cubic FeNi (space group Pm-3m) was studied in SCAN, where its net spin moment equals 1.86 μB/atom. When Fe0.5Ni0.5 (alloy, Fm-3m) is measured, the saturation moment per atom is 1.65 μB (magnetisation). Within r²SCAN, tetragonal GdCoAgB2 (space group I-4m2) is found to have a net spin moment of 1.70 μB/atom. Within SCAN, rhombohedral Mn2OTe (space group R-3m) is found to have a net spin moment of 0.00 μB/atom. NiAs-type CrAs was studied in LDA, where its net spin moment equals 1.13 μB/atom. Measurements on CrAs (zincblende, F-43m) find a saturation moment per atom of 1.5 μB (film, 300 K, epitaxial on GaAs(001), field in plane, SQUID magnetometry). orthorhombic PtNi2 (space group Immm) (-3% uniaxial strain along [100], other dimensions held) was studied in optB86b-vdW, where its net spin moment equals 0.54 μB/atom. orthorhombic KYCoO3 (space group Imm2) was studied in PBEsol, where its net spin moment equals 0.17 μB/atom. tetragonal PdNi9Al2 (space group P4/mmm) was studied in WC, where its net spin moment equals 0.23 μB/atom. Within rev-vdW-DF2, orthorhombic Fe2Pt3Ni3 (space group Pmmm) is found to have a net spin moment of 1.16 μB/atom. Within PBEsol, cubic Sr2CrReO6 (space group Fm-3m) (-1.2% biaxial strain in the (111) plane) (remark: doubtful) is found to have a net spin moment of 0.10 μB/atom. In experiments on Sr2CrReO6 (Fm-3m), the saturation moment per atom is 0.129 μB (film, magnetometry). monoclinic FeNbTe4 (space group P2/m) (at 3 GPa) was studied in LDA, where its net spin moment equals 0.12 μB/atom. monoclinic AgCrHfS4 (space group P2/m) (+1.6% uniaxial strain along [100]) was studied in PBE, where its net spin moment equals 0.43 μB/atom. LuMnNi4In2 (space group R-3m) (+0.8% biaxial strain in the (0001) plane) was studied in PBE, where its net spin moment equals 0.54 μB/atom. Within r²SCAN, tetragonal MnFeCo2Pt2Ni2 (space group P4/mmm) (+2.4% biaxial strain in the (001) plane, other dimensions held) is found to have a net spin moment of 1.60 μB/atom. Within PBEsol, Co3Sn2 (space group R-3m) is found to have a net spin moment of 0.25 μB/atom. cubic MnGa4 (space group Im-3m) (-1.5% uniaxial strain along [111]) was studied in PBE, where its net spin moment equals 0.00 μB/atom. tetragonal Mo2CrB2 (space group P4/mbm) was studied in PBE, where its net spin moment equals 0.00 μB/atom.